Computed values

ScAlIn₂O₆ (R3, #146), biaxial ε∥ = +1.2%, (101̄0) plane by DFT-PBEsol (remark: doubtful) → hole effective mass (harmonic mean over directions) 2.229 mₑ
SnPbZr₂O₆ (Pmm2, #25) by r2SCAN+rVV10 → hole effective mass (harmonic mean over directions) 0.584 mₑ
CsNaMgSe₂ (P4̄m2, #115) by DFT (LDA) → hole effective mass (harmonic mean over directions) 1.152 mₑ
Ga₂Al₂AsP₃ (Fmm2, #42), under uniaxial strain of -1% in the [010] direction by PBE+D4 → hole effective mass (harmonic mean over directions) 0.257 mₑ, strain energy 0.826 meV atom⁻¹, σ_uniaxial (tensile > 0) -1.288 GPa
cubic BAs (F-43m), +1.12% shear strain between [110] and [001] by DFT (LDA) → hole effective mass (harmonic mean over directions) 0.234 mₑ, strain energy 0.813 meV atom⁻¹, shearing stress 1.730 GPa
In2AlN3 (C2/m) by r2SCAN+SOC → hole effective mass (harmonic mean over directions) 0.467 mₑ
Ga₂AlN₃ (P3m1, #156), ε_biax = +3% in the (0001) plane, all other strains zero by DFT-r2SCAN → hole effective mass (harmonic mean over directions) 0.481 mₑ
Pb2ZrTiO6 (P4mm), -2% uniaxial strain along [110] by DFT-PBE → hole effective mass (harmonic mean over directions) 0.591 mₑ, strain energy 1.373 meV atom⁻¹, σ_uniaxial (tensile > 0) -1.834 GPa
calcite-type zinc carbonate, biaxial ε∥ = -3%, (101̄0) plane by DFT-PBE → hole effective mass (harmonic mean over directions) 1.595 mₑ, strain energy 11.70 meV atom⁻¹, mean in-plane stress (negative in compression) -6.415 GPa
NiPS₃ (nickel phosphorus trisulfide) (C2/m, #12) by r2SCAN+rVV10 → hole effective mass (harmonic mean over directions) 1.005 mₑ, largest atomic spin magnetic moment 1.356 μ_B; vs lab value: ordered moment 1.05 μB (for Ni, by neutron diffraction)
BaSrHf₂O₆ (P4/mmm, #123) by RPBE (remark: doubtful) → hole effective mass (harmonic mean over directions) 1.285 mₑ
InGaS₂, two-dimensional (2D) nanosheet, ε_biax = +1% in plane by WC (remark: doubtful) → hole effective mass (harmonic mean over directions) 3.015 mₑ
CaCH2O3Cl (C2/m) by DFT-r2SCAN (remark: doubtful) → hole effective mass (harmonic mean over directions) 3.078 mₑ
ZrC (zirconium carbide) (P6₃mc, #186), biaxial ε∥ = -2%, (0001) plane by DFT-PBEsol → hole effective mass (harmonic mean over directions) 1.008 mₑ, strain energy 6.336 meV atom⁻¹, mean in-plane stress (negative in compression) -3.298 GPa
BaSrTi2O6 (Pmm2), +2.4% uniaxial strain along [001], other dimensions held by DFT-r2SCAN (remark: doubtful) → hole effective mass (harmonic mean over directions) 1.250 mₑ
GeSc2Se2Te2 (I-4m2) by DFT-r2SCAN → hole effective mass (harmonic mean over directions) 0.220 mₑ
Li2NbBiO6 (R3), +4.5% biaxial strain in the (0001) plane by DFT-PBE (remark: doubtful) → hole effective mass (harmonic mean over directions) 3.015 mₑ
Al3AsSb2 (I-4m2) by DFT-PBEsol → hole effective mass (harmonic mean over directions) 0.181 mₑ, arithmetic mean of the Voigt and Reuss shear moduli 31.34 GPa, E_Hill 79.85 GPa, elastic stiffness c11 107.1 GPa, elastic stiffness c12 25.67 GPa
β-chromium phosphate, biaxial ε∥ = -3%, (001) plane by DFT-r2SCAN (remark: not the ground state) → hole effective mass (harmonic mean over directions) 2.422 mₑ, largest atomic spin magnetic moment 2.862 μ_B, strain energy 19.59 meV atom⁻¹, mean in-plane stress (negative in compression) -9.897 GPa; vs lab value: unstrained CrPO4 (β, CrVO4 type, Cmcm): ordered moment 2.5 μB (for Cr, neutron diffraction)
GaScAl₂O₆ (R3, #146), biaxial ε∥ = -2.25%, (0001) plane by DFT (LDA) (remark: doubtful) → hole effective mass (harmonic mean over directions) 1.590 mₑ
NaLaBiI (P4/mmm, #123) by DFT-r2SCAN (remark: doubtful: the gap is so narrow that the bands may be inverted) → hole effective mass (harmonic mean over directions) 0.131 mₑ
NaCrO₂ (sodium chromite) (C2/m, #12), under uniaxial strain of +3% in the [001] direction by DFT-PBEsol → hole effective mass (harmonic mean over directions) 2.362 mₑ, largest atomic spin magnetic moment 2.679 μ_B, strain energy 4.687 meV atom⁻¹, σ_uniaxial (tensile > 0) 5.121 GPa
HfTi₃O₈ (Cm, #8), ε_biax = -1.5% in the (100) plane, all other strains zero by DFT-PBE (remark: doubtful) → hole effective mass (harmonic mean over directions) 4.610 mₑ, strain energy 7.708 meV atom⁻¹
Ge₂As₂Te₅ (P3̄m1, #164), biaxial ε∥ = -1.2%, (0001) plane by r2SCAN+rVV10 → hole effective mass (harmonic mean over directions) 0.110 mₑ
Na₂TaNbO₆ (R3, #146), biaxial ε∥ = +2%, (0001) plane by DFT-r2SCAN (remark: doubtful) → hole effective mass (harmonic mean over directions) 3.434 mₑ
ScGaAl₂Sb₄ (Cm, #8) by DFT-PBE → hole effective mass (harmonic mean over directions) 0.358 mₑ
SnSiO4 (P21) by DFT-PBE (remark: doubtful) → hole effective mass (harmonic mean over directions) 4.787 mₑ
Ge₃Si₇ (Imm2, #44) by rVV10 → hole effective mass (harmonic mean over directions) 0.179 mₑ
Ba2ZrSnO6 (P4/mmm) by DFT-PBEsol (remark: doubtful) → hole effective mass (harmonic mean over directions) 1.162 mₑ
Cs₂PtH₃F₃ (Fmm2, #42) by optB88-vdW → hole effective mass (harmonic mean over directions) 3.677 mₑ
moschelite (mercurous iodide), under uniaxial strain of -0.75% in the [100] direction by DFT (LDA) (remark: doubtful) → hole effective mass (harmonic mean over directions) 0.354 mₑ
Mg2GeSiO6 (R3) by DFT-PBEsol → hole effective mass (harmonic mean over directions) 2.215 mₑ